- hexagonal Laves phase LaOs2: LDA formation energy -0.02 eV per atom
- monoclinic NaSbS2: vdW-DF3-opt2 formation energy -0.74 eV per atom
- tetragonal TiRh: revPBE+D3 net magnetic moment 0.00 μB per atom
- Sn2P2Se6 (space group P21/c, no. 14): HSE volume 27.0 Å³ per atom [lab value: volume 25.23 Å³/atom (diffraction)]